Calculated properties

Formula & Space group & Case & Method & Remark & Result & experiment \\
\hline
CrNi3S4 & P-43m & - & r²SCAN & - & density of states within about 0.2 eV of the Fermi level 1.065 states/eV per atom & - \\
HfTi2AlC4 & Pmmm & on the lattice of HfZr2AlC4 & r²SCAN & - & density of states within about 0.2 eV of the Fermi level 0.367 states/eV per atom & - \\
cubic Au & Fm-3m & +0.75% uniaxial deformation along [111] & LDA & - & density of states within about 0.2 eV of the Fermi level 0.292 states/eV per atom; mean Fermi velocity 13.18 10⁵ m/s; Drude plasma energy (mean over directions) 8.804 eV; Drude plasma energy (in the basal plane) 8.824 eV; Drude plasma energy (along c) 8.764 eV; resistivity times mean free path, ρλ (mean over directions) 8.510 10⁻¹⁶ Ω m² & unstrained Au (Fm-3m): plasma energy 8.83 eV (optical constants), plasma energy 8.45 eV (Drude fit to optical data), plasma energy 9 eV (approximate, Drude plasma energy) \\
tetragonal CaRu2GeAs & I4mm & in the SrRu2GeAs lattice & HISS & - & density of states within about 0.2 eV of the Fermi level 0.359 states/eV per atom & - \\
orthorhombic LaRuC2 & Amm2 & in the LaCoC2 lattice & BEEF-vdW & - & density of states within about 0.2 eV of the Fermi level 0.414 states/eV per atom; mean Fermi velocity 4.041 10⁵ m/s; Drude plasma energy (mean over directions) 3.990 eV; resistivity times mean free path, ρλ (mean over directions) 14.48 10⁻¹⁶ Ω m² & - \\
cubic InGe & Fd-3m & - & HSE06 & - & density of states within about 0.2 eV of the Fermi level 0.440 states/eV per atom & - \\
Hf2RuN & Immm & - & HSE06 & - & density of states within about 0.2 eV of the Fermi level 0.457 states/eV per atom; mean Fermi velocity 4.265 10⁵ m/s & - \\
orthorhombic LuO3 & Cmcm & -2% equibiaxial strain in (001) & r2SCAN+rVV10 & - & density of states within about 0.2 eV of the Fermi level 0.826 states/eV per atom; energy relative to the unstrained cell 0.102 meV/atom; mean in-plane stress, positive in tension -0.540 GPa & - \\
orthorhombic HfZn5 & Cmmm & - & r2SCAN-L & - & density of states within about 0.2 eV of the Fermi level 0.345 states/eV per atom & - \\
tetragonal Y3Ir2Zn & P4/mmm & - & r²SCAN & doubtful & density of states within about 0.2 eV of the Fermi level 0.524 states/eV per atom & - \\
monoclinic NbZnI4 & C2/m & in the NbCdI4 lattice & HSE06+D3(BJ) & - & density of states within about 0.2 eV of the Fermi level 0.540 states/eV per atom & - \\
tetragonal La2CuZnAl6 & P4mm & - & HSE06 & doubtful & density of states within about 0.2 eV of the Fermi level 0.201 states/eV per atom & - \\